DFT results

LaAg5F8 (I-4m2) was studied in PET-MAD-S 1.6 (machine-learned potential), where its Hill-averaged shear modulus G_H equals 7.66 GPa, its E_VRH equals 22.17 GPa, its elastic constant C11 equals 79.40 GPa, its elastic constant C12 equals 54.12 GPa, its elastic constant C13 equals 64.89 GPa and its elastic constant C33 equals 118.2 GPa. Within DFT-r2SCAN, ordered CuGa0.5Al0.5S2 (I-42m) is found to have a unit-cell parameter a of 5.251 Å and a unit-cell parameter c of 10.70 Å. A neutral As antisite on the Al site (site 2 of 2) in ordered In0.4Al0.6P0.4As0.6 (C2) (30-atom simulation cell, with respect to the elemental phases) was studied in DFT (LDA) (remark: doubtful: it includes the strain energy of another functional's geometry), where its defect formation enthalpy ΔH_f equals 2.42 eV. Within DFT-HSE06, a S dopant on an I site in RbSr2O6I (R-3) (1-in-4 replacement) is found to have a unit-cell parameter a of 6.245 Å, a unit-cell parameter c of 14.29 Å, an average distance from the dopant site to its 6 nearest neighbors of 1.666 Å and a change in cell volume per atom of -3.366 %. Within HISS, Y3NbRu4 (P4/mmm) is found to have a theoretical band-gap energy of 0.00 eV. ordered CdSi0.25Ge0.75PAs (P1) was studied in DFT-HSE06, where its volumetric mass density equals 4.941 g cm⁻³, its average nearest-neighbor distance equals 2.394 Å, its unit-cell parameter a equals 6.868 Å, its cell parameter along the b axis equals 6.873 Å, its unit-cell parameter c equals 8.283 Å and its mean nearest-neighbour (NN) distance of silicon for a coordination number of 4 equals 2.316 Å. Within DFT-HSE06, a Sr dopant on a Ba site in Ba2ZnAl7 (P-4m2) (1-in-8 replacement) is found to have a density of states N(E) averaged over approximately E_F ± 0.4 eV of 0.242 states/eV per atom. Mg3Zn4O7 (C2) was studied in DFT-HSE06, where its theoretical maximum gap around the Fermi energy equals 3.521 eV and its theoretical electronic gap between occupied and empty levels equals 3.521 eV. Within OFR2, an O dopant on a N site (site 2 of 7) in Hf2Zr2Ti3N7 (R3m) (O doping level: 14.3%) is found to have a density of states N(E) averaged over approximately E_F ± 0.4 eV of 0.394 states/eV per atom. Within DFT-r2SCAN, the Ca2ScCu9(100) surface (C2/m) (8.2 Å slab) is found to have a density of states N(E) averaged over approximately E_F ± 0.2 eV of 0.478 states/eV per atom. Within DFT-r2SCAN, a neutral Sb vacancy (next to 3 Al and 1 Ga) in Ga2AlSb3 (P6_3mc) (supercell of 36 atoms) (remark: doubtful) is found to have a total spin moment per cell of 1 μ_B. Within DFT-r2SCAN, Ba2GeP2 (P21/c) is found to have a formation enthalpy of -1.05 eV per atom. the CoSn4(100) surface (P4/nbm) (9.3 Å slab) was studied in r²SCAN+rVV10, where its workfunction equals 4.35 eV. Within PBEsol+D3, the ordered InP0.4As0.4Sb0.2(010) surface (Cm) (8.6 Å slab) is found to have an electron affinity (EA) of 3.77 eV. Within DFT-PBEsol, S substituting for O in BaWO4 (C2/c) (1 in 16) is found to have an energy of substitution of 3.09 eV. Within r²SCAN+rVV10, a S dopant on an O site (site 1 of 2) in Ni2InTaO6 (R3) (1-in-24 replacement) is found to have a theoretical maximum gap around the Fermi energy of 2.086 eV and a theoretical electronic gap between occupied and empty levels of 2.086 eV. An In dopant on an Al site in Ni4AlGe (Pmc2_1) (1-in-4 replacement) was studied in rev-vdW-DF2 (remark: doubtful: it includes the strain energy of another functional's geometry), where its energy of substitution equals 1.63 eV. Within DFT-HSE06, Ba2CaMg3 (P4/mmm) is found to have a K_0 of 18 GPa. A neutral Ru antisite on the La site in La2RuPd (Fm-3m) (32-atom simulation cell, with respect to the elemental phases) was studied in DFT-HSE06 (remark: doubtful: it includes the strain energy of another functional's geometry), where its defect formation enthalpy ΔH_f equals 2.91 eV. LiUN2 (I4_1/amd) was studied in DFT-PBEsol, where its unit-cell parameter a equals 4.324 Å and its unit-cell parameter c equals 11.02 Å. Measurements on it find a = 4.391, c = 11.044 Å (diffraction). Within DFT-r2SCAN, In4Cu4BiSb3 (P-43m) is found to have a formation enthalpy of 0.04 eV per atom. Within DFT-r2SCAN, a neutral Se vacancy in NpOSe (P4/nmm) (24-atom cell) is found to have a total spin moment per cell of 26 μ_B and a highest spin moment of any atom of 3.006 μ_B. Within HSEsol, a neutral Hf vacancy (next to 8 Hf and 4 In) in ordered Hf3In0.5Al0.5 (P4/mmm) (supercell of 32 atoms) is found to have a density of states N(E) averaged over approximately E_F ± 0.4 eV of 0.725 states/eV per atom. Within DFT-HSE06, In4AsSb3 (Pm) is found to have a theoretical electronic gap between occupied and empty levels of 0.000 eV. Within DFT-r2SCAN, the YMnC2(11-20) surface (P6_3/mmc) (5.0 Å slab) (remark: doubtful: the cells may differ in a second way, such as a distortion that only some of them made, so their differences needn't come from the stated change) is found to have a workfunction of 2.58 eV. W4Mn (I4/m) was studied in DFT-PBEsol, where its elastic constant C13 equals 208.1 GPa, its elastic constant C33 equals 453.1 GPa, its elastic constant C44 equals 125.6 GPa, its highest spin moment of any atom equals 1.370 μ_B, its Hill-averaged Poisson ratio equals 0.312 and its longitudinal sound velocity v_l (polycrystalline) equals 5.091 km/s. Within DFT-PBEsol, a neutral Pt vacancy (site 2 of 4) in Hf2Pt9Ga (P4/mmm) (supercell of 24 atoms) is found to have a density of states N(E) averaged over approximately E_F ± 0.4 eV of 0.377 states/eV per atom. NiAg2Cu4 (R3m) was studied in r²SCAN+rVV10 (remark: doubtful: it includes the strain energy of another functional's geometry), where its formation enthalpy equals 0.15 eV per atom. Within DFT (LDA), the CoNiCuAl2(11-20) surface (P3m1) (7.8 Å slab) is found to have a density of states N(E) averaged over approximately E_F ± 0.2 eV of 0.692 states/eV per atom. A neutral Hg vacancy (next to 3 Se and 1 Te) in ordered Hg0.5Zn0.5Se0.5Te0.5 (R3m) (supercell of 32 atoms) was studied in DFT-r2SCAN, where its theoretical maximum gap around the Fermi energy equals 0.554 eV and its theoretical electronic gap between occupied and empty levels equals 0.000 eV. Within DFT-HSE06, the Sc2S3(10-10) surface (R-3c) (7.4 Å slab) is found to have a specific surface energy of 0.54 J/m². Within DFT-HSE06, an Al dopant on a Sn site in RhSn2 (Fm-3m) (1-in-16 replacement) is found to have a density of states N(E) averaged over approximately E_F ± 0.4 eV of 0.342 states/eV per atom.